First-principles data

LAK gives Ho₂Ba₃P₄S₁₆ (Pbcn) an E_form of -1.38 eV per atom.
rev-vdW-DF2 predicts that Tl2SeO4 (Pnma) has an atomic volume of 18.9 Å³/atom. Experiment gives it a volume of 18.84 Å³/atom (291 K, diffraction).